Simulation summary

| crystal | space group | case | method | remark | result | expt. |
|---|---|---|---|---|---|---|
| MgZn2S2Se | P3m1 | -1.5% biaxial strain in the (0001) plane | HSE06@PBE | - | calculated band gap 2.61 eV | - |
| GaAl2BN4 | P3m1 | - | PET-OMAD-S (machine-learned potential) | - | volume 9.6 Å³/atom | - |
| BaAuInAs2 | P3m1 | +3% uniaxial strain along [0001] | PBEsol | - | volume 27.6 Å³/atom | - |
| ZnCd3O4 | P-43m, cubic | [001] axis strained uniaxially by +0.75% | MACE-MPA-0 (machine-learned potential) | - | energy relative to the unstrained cell 0.080 meV/atom; uniaxial stress, positive in tension 0.222 GPa | - |
| WPtTe4 | Cm | - | rev-vdW-DF2 | - | mean distance from the Pt site to its 6 nearest neighbours 2.726 Å | - |
| InGaAl2N4 | P-42m, tetragonal | - | PBE | without LO-TO splitting | highest zone-center phonon 653 cm-1 | - |
| Ba2ZrNbO6 | P4/mmm, tetragonal | - | PBE | - | volume 14.6 Å³/atom | - |
| Hf4S6TeSe | Pm | - | LDA | - | density of states within about 0.4 eV of the Fermi level 0.106 states/eV per atom | - |
| HgZnSSe | P3m1, trigonal | (0001) biaxial strain, ε = -0.8% | PBEsol | - | strain normal to the (0001) plane 0.591 % | - |
| Si4Ge3 | C2/m, monoclinic | - | PW91 | - | density of states within about 0.2 eV of the Fermi level 0.330 states/eV per atom | - |
| AgMgGa2Ge2 | P3m1, trigonal | - | WC | - | density of states within about 0.2 eV of the Fermi level 0.365 states/eV per atom | - |
| wurtzite mercuric telluride | - | - | Stillinger-Weber (force field) | - | volume 33.7 Å³/atom | HgTe (F-43m): volume = 33.50 Å³/atom (diffraction) |
| CdCo3O4 | P3m1, trigonal | - | PBE | - | largest spin moment on one atom 2.543 μB | - |
| α′-Ag3In | Pm-3m | - | PBE+SOC | - | volume 19.0 Å³/atom | volume = 17.79 Å³/atom (diffraction) |
| WMoRuB2 | Cmmm, orthorhombic | - | SevenNet-l3i5 (machine-learned potential) | without LO-TO splitting | highest zone-center phonon 657 cm-1 | - |
| TiPtSi | Pnma, orthorhombic | - | PBEsol | - | formation energy -1.08 eV/atom | - |
| AgLiTaNbO6 | R3, rhombohedral | at the lattice parameters of NaLiTaNbO6 | PBE | - | calculated band gap 2.55 eV | - |
| In2GaAlO6 | R3, rhombohedral | - | MS2 | - | calculated band gap 2.41 eV | - |
| Ba3Sr2Mn5O15 | P-3m1 | - | PBE+U | - | volume 12.7 Å³/atom | - |
| InBiTe | P3m1, trigonal | - | PET-OMAD-S (machine-learned potential) | - | volume 30.6 Å³/atom | - |
| Ti2NbTaSi4 | Pmmm, orthorhombic | (010) biaxial strain, ε = -1.6% | PBE | - | lattice constant a 3.519 Å; lattice constant b 4.613 Å; lattice constant c 7.417 Å; density 6.645 g/cm³; mean distance to the nearest neighbour 2.538 Å; shortest distance from Si to its first shell of neighbours 2.519 Å | - |
| MgTi2P2Cl2 | Cm, monoclinic | - | PBEsol | - | formation energy -1.00 eV/atom | - |
| In3GaP4 | Cm, monoclinic | under biaxial strain of +1.5% in the (001) plane, other dimensions fixed | PBE | - | hole mass (harmonic mean over directions) 0.108 m_e; energy relative to the unstrained cell 4.806 meV/atom; mean in-plane stress, positive in tension 2.041 GPa | - |
| In3GaAlAs5 | R3m, rhombohedral | at the lattice parameters of In3GaAlP5 | LDA | - | hole mass (harmonic mean over directions) 0.108 m_e | - |